Computed values

crystal; symmetry; case; lab value; theory; result
MoC; F-43m; -; MoC (phase not stated): density 8.48 g/cm³ (pycnometry); PBEsol; "lattice constant a 4.647 Å; density 7.146 g/cm³; mean distance to the nearest neighbour 2.012 Å; shortest distance between two atoms 2.012 Å"
W3Mo2N5; Cm; Ta_W (site 3 of 3), 11.1% Ta doping; -; r2SCAN; "lattice constant a 7.561 Å; lattice constant b 2.864 Å; lattice constant c 9.973 Å; mean distance from the doped site to its 6 nearest neighbours 2.177 Å; change in volume per atom 0.343 %"
TlAlPAs; P3m1; Sn_As (next to 1 Al and 3 Tl), 25% Sn doping; -; PBE; "lattice constant a 4.137 Å; lattice constant c 14.20 Å; mean distance from the doped site to its 4 nearest neighbours 2.868 Å; change in volume per atom 2.071 %"
bulk Janus 2H-MoSSe; -; I_Se, doped with 12.5% iodine and biaxially strained by +1.5% in the (0001) plane; -; PBE+D3(BJ); "lattice constant a 3.260 Å; lattice constant c 12.42 Å; mean distance from the doped site to its 3 nearest neighbours 2.779 Å; change in volume per atom 0.958 %"
Ge2Sb4SeTe7; Cm; -; -; r²SCAN+rVV10; "lattice constant a 27.93 Å; lattice constant b 4.214 Å; lattice constant c 7.288 Å; density 6.236 g/cm³; mean distance to the nearest neighbour 2.943 Å; β of the conventional cell 94.92 °"
GaAlO3; P2_1; N_O (next to 1 Al and 2 Ga), 8.33% N doping; -; PBEsol; "lattice constant a 5.678 Å; lattice constant b 5.059 Å; lattice constant c 5.664 Å; mean distance from the doped site to its 3 nearest neighbours 1.885 Å; change in volume per atom 1.746 %"
KAs4O6Cl; P6/mmm; -; a = 5.252, c = 8.88 Å (diffraction); PBE; "lattice constant a 5.338 Å; lattice constant c 9.219 Å"
TiNbAlC; P-3m1; Hf substituting for Nb, 1 in 8; -; r2SCAN; "lattice constant a 3.088 Å; lattice constant c 13.89 Å; mean distance from the doped site to its 3 nearest neighbours 2.223 Å; change in volume per atom 0.785 %"
W3Ge2Si4; C2/m; -; -; PBE; "lattice constant a 12.24 Å; lattice constant b 4.624 Å; lattice constant c 4.623 Å; density 10.46 g/cm³; mean distance to the nearest neighbour 2.633 Å; β of the conventional cell 100.8 °"
ScIn2AlN4; -; slab model of the (010) surface, thickness ≈ 8 Å, indices referred to the ordered cell; -; PBEsol; "lattice constant a 5.894 Å; lattice constant b 10.93 Å; mean distance to the nearest neighbour 1.968 Å; height between the outermost atoms 7.111 Å"
HfWCGe; R3m; N_C, site fraction 1/7; -; r2SCAN; "lattice constant a 3.269 Å; lattice constant c 18.88 Å; mean distance from the doped site to its 6 nearest neighbours 2.227 Å; change in volume per atom -0.221 %"
RuIrO4; Cmmm; N substituting for O (next to 2 Ir and 1 Ru), under -1.5% of biaxial strain in the (100) plane ({110} on the underlying tetragonal axes), 1 in 16; -; PBEsol; "lattice constant a 6.232 Å; lattice constant b 6.376 Å; lattice constant c 3.087 Å; mean distance from the doped site to its 3 nearest neighbours 1.904 Å; change in volume per atom 0.084 %"